Simulation summary

Mo2AsS2 [P21/m, monoclinic] was studied in GGA-PBEsol, where its volume equals 17 Å³/atom.

Ba3MgGe2 [Ibam, orthorhombic] was studied in SevenNet-0+D3(BJ) (machine-learned potential), where its volume equals 34 Å³/atom.

Within r²SCAN, Sc4CNO2 [I4/mmm, tetragonal] is found to have a volume of 11 Å³/atom.

Within r2SCAN+SOC, CaLaAl2Si2 [C2/m, monoclinic] is found to have a volume of 23 Å³/atom.

Within optB88-vdW, NbWS3Se [Pm] is found to have a volume of 20 Å³/atom.

Within GGA-PBEsol, Nb3Co [Pm-3n, cubic] is found to have a volume of 16 Å³/atom.

Au4Zn [R-3m] was studied in MACE-MPA-0 (machine-learned potential), where its volume equals 18 Å³/atom.

Within GGA-PBEsol, TiFeCoIn [F-43m, cubic] is found to have a volume of 13 Å³/atom.

Within rVV10, Sb4TeSe3Br4 [P3m1, trigonal] is found to have a volume of 31 Å³/atom.

AgHg2AlSe4 [I-42m] was studied in HSE, where its volume equals 27 Å³/atom.

Experiment gives Mn (I-43m) a volume of 12.20 Å³/atom (diffraction). Within r²SCAN, manganese [Pm-3n, cubic] is found to have a volume of 10 Å³/atom.

Within MACE-MPA-0 (machine-learned potential), Ta4NbMo5 [P4/mmm, tetragonal] is found to have a volume of 17 Å³/atom.

Within SevenNet-l3i5 (machine-learned potential), Hf2Ni2GaSb [I-42d, tetragonal] is found to have a volume of 18 Å³/atom.

Within HSE, AgSnInSe3 [Cmcm] is found to have a volume of 26 Å³/atom.

Within r²SCAN, BaAg2Al2 [P4/nmm] is found to have a volume of 24 Å³/atom.

CuIn3 [P21/m, monoclinic] was studied in r²SCAN, where its volume equals 22 Å³/atom.